DFT results

monoclinic Nb<sub>5</sub>Rh [P2/m] | HSE06 | volume: 17.0 Å³/atom
tetragonal ordered Ta<sub>0.5</sub>Nb<sub>0.5</sub>Pd<sub>6</sub>Zn [I4/mmm] | HSE06 | volume: 14.9 Å³/atom
cubic Fe<sub>3</sub>Sn [Pm-3m] | r2SCAN | volume: 14.0 Å³/atom [observed: Fe3Sn (P63/mmc): volume = 13.98 Å³/atom (diffraction)]
triclinic ZnCd<sub>3</sub>Hg<sub>2</sub>S<sub>6</sub> [P1] | HSE06 | volume: 24.6 Å³/atom